Computed values

Compound  Symmetry  Case  Functional  Remark  Result  measured
GeSi4C  Imm2  -  PBEsol  -  atomic volume 16.7 Å^3/atom  -
BST50 (BaSrTi2O6)  P4/mmm  ordered, space group P4/mmm, 67% unlike pairs  PET-OMat-S (machine-learned potential)  -  atomic volume 12.7 Å^3/atom  -
AlInN2  P3m1  -  PBE  -  atomic volume 13.3 Å^3/atom  -
Y3Sc3InN7  R3m  -1.5% biaxial strain in the (0001) plane  PBEsol  -  out-of-plane strain normal to (0001) 0.798 %  -
scandium niobate (ScNbO4)  P21/c  -  MACE-MPA-0 (machine-learned potential)  -  min. optical phonon freq. at Γ (imag. as negative) -148.2 cm^-1  -
AuPtFeCr  Pmm2  -  SevenNet-0 (machine-learned potential)  -  formation energy from the elements -0.03 eV atom⁻¹  -
Te8O  C2  -  PBEsol  -  mass density 6.592 g/cc; average nearest-neighbor distance 2.614 angstrom; length of lattice vector a 7.396 angstrom; unit-cell parameter b 4.298 angstrom; unit-cell parameter c 16.43 angstrom; lattice angle β of the conventional cell 91.08 degrees  -
wurtzite indium(III) phosphide  P63mc  -  PBEsol  without LO-TO splitting  highest phonon wavenumber at q = 0 (without LO–TO splitting) 329 cm^-1  InP (zinc blende, F-43m): highest zone-centre phonon 305 cm⁻¹ (single crystal, 300 K, Raman scattering)
Fe3Al4Sn6  P63/mmc  -  PBE  -  total magnetic moment per atom 0.00 Bohr magnetons per atom  -
Sn3Ti2O10  Cmmm  applied [001]–[010] shear of +1.5%  r2SCAN  -  calculated bandgap energy 2.10 eV  -
Zr2Ti3N5  C2/m  -  PBE  -  near-Fermi-level density of states (DOS, window half-width ≈ 0.2 eV) 0.421 states/eV per atom  -
InSc3Y2N6  Cm  -  SevenNet-0 (machine-learned potential)  -  min. optical phonon freq. at Γ (imag. as negative) 108.6 cm^-1  -
MoLaCsO5  P4/nmm  at 9 GPa  HSE06@PBE  -  calculated direct gap Eg,dir 5.087 eV  -
copper silver selenide (AgCuSe)  P4/nmm  uniaxial strain ε = +1.5% along [110]  PBEsol  -  length of lattice vector a 4.078 angstrom; unit-cell parameter c 6.095 angstrom; mass density 8.207 g/cc; average nearest-neighbor distance 2.610 angstrom; smallest first-neighbour distance of silver 2.689 angstrom; d_max from Ag to its first coordination shell 2.933 angstrom  unstrained AgCuSe (Cu2Sb type, P4/nmm): a = 4.08, c = 6.29 Å; unstrained AgCuSe (tetragonal, P4/nmm): density 7.91 g/cm³
Sb3Fe2AlO9  Cmmm  -  PET-OMat-S (machine-learned potential)  without LO-TO splitting  highest phonon wavenumber at q = 0 (without LO–TO splitting) 765 cm^-1  -
In3B5N8  P3m1  -  PBE+D3(BJ)  -  atomic volume 11.4 Å^3/atom  -